Calculated properties

rhombohedral TlSc2P in R-3m by hybrid DFT (HSE06) => average volume per atom 22.0 Å^3/atom
wurtz-stannite CdCu2SiS4 by r2SCANh, of the electrons alone, at long wavelengths => Δn 0.052, index of refraction 2.479
defect chalcopyrite CdGa2Te4 in I-4, (101) surface by r2SCAN+rVV10 => surface energy 0.48 J/m^2
monoclinic ordered NiGe0.75Si0.25(011) surface in P2_1/m, nonmagnetic calculation by DFT (r2SCAN) => surface energy 1.58 J/m^2
orthorhombic Cr2BaO4 in Pmmn, temperature: 300, mass of: Ba, mass: 40.0 by Boltzmann equation in the hybrid HSE06, with Ba's mass set to 40 (remark: without scattering by spins) => average lattice thermal conductivity at 300 K from the Boltzmann transport equation (HSE06, mass of one element changed) 17.42 W/(m·K), lattice thermal conductivity along the most conductive direction at 300 K from the Boltzmann transport equation (HSE06, atomic mass of one element changed) 23.44 W/(m·K), phonon thermal conductivity κ_ph in the lowest-κ direction at 300 K, from the Boltzmann equation with the HSE06 hybrid functional and a modified mass for one element 8.73 W/(m·K), lattice thermal conductivity anisotropy ratio κ_max/κ_min at 300 K (BTE, HSE06, one element's mass changed) 2.69, average κ_L without isotope scattering at 300 K (HSE06 BTE, one element's mass modified) 17.70 W/(m·K), lattice thermal conductivity along the a axis at 300 K from the Boltzmann transport equation using HSE06, with the mass of one element altered 20.10 W/(m·K)
tetragonal Pb4Hg in I4/m, spin-orbit: if heavy by Eliashberg theory (on r2SCAN's linear response, with PBEsol's spin-orbit correction) => ξ_0 (clean limit, r2SCAN + any SOC correction) 41 nm, r2SCAN Fermi-surface spread of the superconducting gap Δ_k, including any spin-orbit correction 18 %, r2SCAN λ⟨ω²⟩ with spin-orbit correction where applied 44 meV²
normal spinel Al2MgO4 by MPB, on r2SCAN with the gap of HSE06 => min. wavelength for anomalous dispersion (negative β_2) in a waveguide 560 nm
rocksalt GeSe by r2SCAN+rVV10 => average volume per atom 21.9 Å^3/atom; vs experiment: GeSe (Pnma): volume 22.91 Å³/atom (diffraction)
orthorhombic Dy2TeS2 in Immm by hybrid DFT (HSE06) (remark: 4f levels left out) => theoretical min. direct gap 2.97 eV, theoretical E_g^SOC 2.45 eV
Cu2AlBS4 in I-4 by Boltzmann equation in the hybrid HSE06 => fractional contribution of the wave-like channel to κ_ph at T = 300 K (BTE, HSE06 force constants) 2.47 %, κ_L,max/κ_L,min (HSE06, 300 K) 1.2, smallest eigenvalue of the HSE06 κ_l tensor at 300 K 5.75 W/(m·K), mean phonon Γ/ω (HSE06, 300 K) 2.2 %, orientationally averaged κ_ph at T = 300 K from the BTE with HSE06 force constants 6.14 W/(m·K)
monoclinic PdLi2O3 in C2/m by harmonic phonons in HSE06 (as a correction to r2SCAN's) => one-dimensional root-mean-square displacement of lithium at 298 K (HSE06) 0.126 Å, mean vibration frequency ⟨ω⟩ of lithium atoms at the HSE06 level 323 cm^-1
rhombohedral Nb3TiO6 in R-3 by phonons at Γ and the response to a field (r2SCAN+U) => relative permittivity ε_r (static, AMSET input) 21.0, effective polar-mode energy E_po 66 meV
orthorhombic AuPd2Zr2 in Cmcm by DFT (r2SCAN) => middle principal plasma frequency normalised by the highest 0.99, fraction of incident solar radiation absorbed by a flat surface 49 %, luminous transmittance in daylight (10 nm film) 33 %, plasmonic quality factor −ε_1/ε_2 at 633 nm 0.00, R(633 nm) 45 %, reflectance difference between polarizations at 633 nm 7 points
monoclinic Ti3Ni3Li4Sb2O16 in C2 by r2SCAN+U => theoretical density 4.63 g/cm3, energy above the convex hull of competing phases 14 meV/atom
kesterite ZnAg2SiSe4, temperature: 300, grain: 20 by Boltzmann equation in PET-MAD, on a structure that the potential relaxed and DFT didn't => mean LTC in 20 nm grains at 300 K from Boltzmann transport calculations using a machine-learned force field 0.407 W/(m·K)
orthorhombic Pd3BaAs in Imma by linear response in r2SCAN => dimensionless e-ph coupling constant 0.28
tetragonal InZn2CuSe4 in I-42m, temperature: 300 by DFT-PBEsol => c-axis lattice thermal conductivity at 300 K (BTE, PBEsol) 9.17 W/(m·K)
rocksalt SrO(100) surface by r2SCAN+rVV10 => ionization energy 3.78 eV
rhombohedral RhAg6F12 in R-3 by DFT (r2SCAN) (remark: the magnetic order is undecided) => magnetic moment 0.16 μB/atom
Ca5Si2N6 in C2/c by DD-r2SCANH => theoretical electronic band gap 4.02 eV
orthorhombic Lu2SrO4 in Cmcm by DFT (r2SCAN) => theoretical density 8.45 g/cm3, energy above the convex hull of competing phases 33 meV/atom, atomisation energy per atom 6.72 eV/atom
rhombohedral Al2Zn3S6 in R3 by r2SCAN+rVV10 => modulus of rigidity 30 GPa, elastic modulus 77 GPa
Y5MgIn3 in P63/mcm by DFT (r2SCAN) => heat of formation -0.51 eV/atom
ZrNb2C3 in P-3m1, spin-orbit: if heavy by linear response in r2SCAN => dimensionless e-ph coupling constant 0.71